First-principles data

intermetallic HfZrNb2Sn2(100) surface (I4mm, no. 107), 6.0 Å film; BLYP; density of electronic states g(E) within roughly 0.2 eV on either side of the Fermi level 1.300 states/eV per atom
YMnNiGe2 (yttrium manganese nickel germanide) (I-4m2, no. 119), (100) slab, 8.0 Å film; DFT-HSE06; density of electronic states g(E) within roughly 0.2 eV on either side of the Fermi level 0.320 states/eV per atom; spin polarization ratio near the Fermi energy 31.11 %; maximum site-projected spin moment 4.228 μ_B
Ba2RuInO6 (barium ruthenium indium oxide) (Fm-3m, no. 225), Cd_In, 1 in 4; PBEsol+DMFT (remark: not the ground state); largest persistent d-electron local moment in the paramagnet 2.332 μ_B; highest instantaneous on-site magnetic moment of the d electrons 2.664 μ_B
intermetallic BaBi3 (Pm-3m, no. 221); r2SCAN+SOC (remark: doubtful); Fermi-surface average of v_F 5.318 10⁵ m/s
MnFe5 (P6/mmm); PET-OMat-S (machine-learned potential); Voigt–Reuss–Hill shear modulus 85.21 GPa; VRH Young's modulus 194.4 GPa; elastic constant C11 205.6 GPa; elastic constant C12 20.21 GPa; elastic constant C13 18.30 GPa; elastic constant C33 298.8 GPa
Cs2AgAuCl2F4 (Fmmm, no. 69); DFT-r2SCAN (remark: doubtful: the cell and its end members may not have kept one structure); enthalpy of mixing ΔH_mix from the I4/mmm end members Cs2AgAuF6 and Cs2AgAuCl6 42.48 meV per atom
TiCoGe (titanium cobalt germanide) (P31m, no. 157), Ag_Ti, 1 in 9; DFT-r2SCAN (remark: doubtful); density of electronic states g(E) within roughly 0.4 eV on either side of the Fermi level 0.614 states/eV per atom; spin polarization ratio near the Fermi energy 2.99 %; net spin magnetization integrated over the cell 2.903 μ_B; maximum site-projected spin moment 1.072 μ_B
intermetallic Ta2Au (Fmmm, no. 69); DFT-r2SCAN; lattice parameter along the a axis 3.660 angstrom; b 4.292 angstrom; c-axis length 13.41 angstrom
intermetallic MgSc3Au2 (P4/mmm, no. 123); DFT-PBEsol; lowest Γ-point phonon frequency excluding acoustic modes (imaginary reported as negative) 50.33 1/cm
RaTe (radium telluride) (Fm-3m, no. 225), (110) slab, 12.6 Å film; N12-SX (remark: doubtful: it includes the strain energy of another functional's geometry); surface energy σ 0.5 J m-2
Li2ZnSi (lithium zinc silicide) (F-43m, no. 216), (110) slab, 8.5 Å film; WC (remark: doubtful: it includes the strain energy of another functional's geometry); surface energy σ 0.8 J m-2
Pb10S9Se (C2/m, no. 12), Vac_S× (site 3 of 5), 40-atom cell, from the pure elements; DFT-PBEsol; defect formation energy 2.2 eV
Sc4ZnN3 (P63/mmc), C substituting for N (site 2 of 2), 16.7% C; rVV10; density of electronic states g(E) within roughly 0.4 eV on either side of the Fermi level 0.434 states/eV per atom
intermetallic Sc2ZrPd3 (P4/mmm, no. 123), B_i×, 24-atom cell; DFT-PBEsol; density of electronic states g(E) within roughly 0.4 eV on either side of the Fermi level 0.680 states/eV per atom
Fe2SnBiO6 (iron tin bismuth oxide) (R3, no. 146), Vac_Fe× (3-fold site), 40-atom cell; PBEsol+DMFT (remark: not the ground state); largest persistent d-electron local moment in the paramagnet 4.763 μ_B; highest instantaneous on-site magnetic moment of the d electrons 4.785 μ_B
full-Heusler Sr2AuBi; DFT-HSE06; volume 32 Å³/atom
Ti4ZnInN2 (titanium zinc indium nitride) (P-6m2, no. 187), S_N, 1 in 8; DFT-r2SCAN; substitution energy 2.2 eV
Mo2S2SeTe, sheet; DFT-HSE06; lattice parameter along the a axis 3.270 angstrom; b 5.622 angstrom; separation of the outermost nuclei along the surface normal 3.615 angstrom
LiSc2NbN4 (lithium scandium niobium nitride) (Fmm2, no. 42), Vac_N× (next to 2 Li, 2 Nb and 2 Sc), 32-atom cell; DFT-r2SCAN; net spin magnetization integrated over the cell 1.023 μ_B; maximum site-projected spin moment 0.038 μ_B
InAl4N5 (indium aluminum nitride) (I4/m, no. 87); revPBE0; calculated energy gap 5.6 eV [expt.: Al0.8In0.2N (alloy, P63mc): band gap 4.44 eV (film, in the basal plane, 300 K, spectroscopic ellipsometry)]
Y2MnSi2 (yttrium manganese silicide) (C2/m, no. 12), Si_Mn×, 30-atom cell; DFT-PBEsol; avg. 1NN radial relaxation around the defect (+ outward, − inward) 0.048 angstrom; displacement d_max of the most displaced host atom 0.221 angstrom
intermetallic Fe7PtNi6 (P4/mmm, no. 123); EAM (force field); elastic constant C44 100.2 GPa; ν_VRH 0.348
Zr2TiS6 (zirconium titanium sulfide) (C2/m, no. 12); PET-MAD-S 1.6+D3(BJ) (machine-learned potential); bulk elastic modulus 41 GPa
NaMoO3F (P21/m), (010) surface, 3.7 Å film; DFT (LDA); CBM depth below vacuum 4.5 eV